Compound  Symmetry  System  Theory  Remark  Result  lab value
In₄NAs₃  R3m  -2.4% biaxial strain in the (0001) plane, other dimensions held  PBEsol  without LO-TO splitting  top zone-centre optical mode 499 cm-1  -
NaNO₃ (sodium nitrate)  Pmmn  -  HSE06  -  density ρ 2.284 g/cm3; average nearest-neighbour interatomic distance 1.499 Å; cell length a 4.899 Å; cell parameter along the b axis 5.561 Å; lattice parameter c 4.537 Å; mean distance d_avg of the 16 nearest atoms from the Na site 3.010 Å  NaNO3 (trigonal, R-3c): density = 2.26 g/cm³ (single crystal)
La₂TiNbGe₂  P4̄m2  +2% biaxial strain in the (001) plane  HSE06  -  volume per atom 24.4 Å³/atom  -
Y3SbAsSe  C2  -  r2SCAN  -  volume per atom 26.2 Å³/atom  -
Be₅STe₄  R3m  -1% biaxial strain in the (10-10) plane  PBEsol  -  lowest zone-center optical phonon frequency (negative if imaginary) 48.13 cm-1  -
PbSn₄SeTe₄  I4mm  +2% biaxial strain in the (100) plane  r2SCAN  -  volume per atom 33.3 Å³/atom  -
TaW₃  Cmcm  -  HSE06  -  formation enthalpy -0.09 eV/atom  -
ZrTi₂ZnIn₂  I4/mmm  -  HSE06  -  density of states N(E) averaged over approximately EF ± 0.4 eV 0.610 states/eV per atom  -
V₂B₃  Cmcm  +2% biaxial strain in the (001) plane  r2SCAN  -  lowest zone-center optical phonon frequency (negative if imaginary) 178.9 cm-1  -
CuAuSb₄  Fdd2  -  r2SCAN  -  density of states N(E) averaged over approximately EF ± 0.4 eV 0.409 states/eV per atom; highest Γ-point phonon frequency of the simulation cell 181.0 cm-1; ΔH_mix relative to CuSb₂ (Pnnm) and AuSb₂ (Pnnm) -2.571 meV atom⁻¹  -
Y₂Ru₃Cu  R3̄m  -  HSE06  -  computed electronic band gap 0.00 eV  -
BaMoF₆  R3̄m  -  r²SCAN+rVV10  -  formation enthalpy -3.34 eV/atom  -
YNiZnSi₂  I4̄m2  -  mBEEF  -  density of states N(E) averaged over approximately EF ± 0.2 eV 0.220 states/eV per atom  -
Rh7Al  Fm-3m  -  r2SCAN  -  lowest zone-center optical phonon frequency (negative if imaginary) 120.1 cm-1  -
orthorhombic barium disilicide  -  -1.6% biaxial strain in the (010) plane  r2SCAN  without LO-TO splitting  top zone-centre optical mode 510 cm-1  BaSi2 (orthorhombic, Pnma): highest zone-centre phonon = 486 cm⁻¹ (film, Raman microscopy)
Zr2TiMnAl3  P6mm  -  r2SCAN  doubtful  volume per atom 17.7 Å³/atom  -
MgZn₅S₄Te₂  Cm  -  HSE06  -  formation enthalpy -0.90 eV/atom  -
Y₂O₃ (yttrium oxide)  Pbcn  at 20 GPa  PBEsol  -  computed electronic band gap 4.40 eV  Y2O3 (cubic, Ia-3) at ambient pressure: band gap = 5.6 eV
Ni₂AuCd  P4/mmm  +1% uniaxial strain along [100], other dimensions held  PBEsol  without LO-TO splitting  top zone-centre optical mode 226 cm-1  -
MgSn  P6̄m2  on the lattice of InSn  PBEsol+D3(BJ)  -  density of states N(E) averaged over approximately EF ± 0.2 eV 0.467 states/eV per atom  -
GdScO₂  R3̄m  at 12 GPa  SevenNet-0 (machine-learned potential)  -  lowest zone-center optical phonon frequency (negative if imaginary) 39.96 cm-1  -
La₂PTe  P4/mmm  on the lattice of La2AsTe  HSE06  -  computed electronic band gap 0.00 eV  -
SnPbGe₁₀  Cm  -  PBEsol  -  density of states N(E) averaged over approximately EF ± 0.4 eV 0.116 states/eV per atom; Voigt–Reuss–Hill shear modulus 32.62 GPa; aggregate Young's modulus Y (VRH) 82.33 GPa; highest Γ-point phonon frequency of the simulation cell 265.5 cm-1; ΔH_mix relative to SnGe₅ (P3m1) and PbGe₅ (P3m1) 1.304 meV atom⁻¹; ν_VRH 0.262  -
Cu2ZnSnSe3Te  Cm  +2.4% biaxial strain in the (001) plane  r2SCAN  without LO-TO splitting  top zone-centre optical mode 213 cm-1  -